formula  symmetry  system  functional  remark  maximum local spin moment [μ_B]  experiment
ordered MnZr0.5Ti0.5O3  R3, No. 146  biaxial ε∥ = +1.2%, (0001) plane  HSE06 hybrid DFT  not the ground state  4.559  -
Li4Ag3VO6  R3, No. 146  -  r2SCAN meta-GGA  -  0.000  -
Cu2Sc3GaO8  R-3m, No. 166  -  r2SCAN meta-GGA  -  0.686  -
Cs2MnCo2O4  Cc, No. 9  -  r2SCAN meta-GGA  -  4.380  -
perovskite RbMnF3  Pm-3m, No. 221  -  r2SCAN meta-GGA  -  4.573  -
Y2MnNiO6  P-6m2  -  r2SCAN meta-GGA  -  3.099  Y2MnNiO6 (P21/c): ordered moment = 3.12 μB (for Mn, 10 K, neutron powder diffraction)
Sb2V2O7  Imma, No. 74  -  PBE+U  -  2.740  -
MnZnO2  Cm, No. 8  -  SCAN  -  4.320  -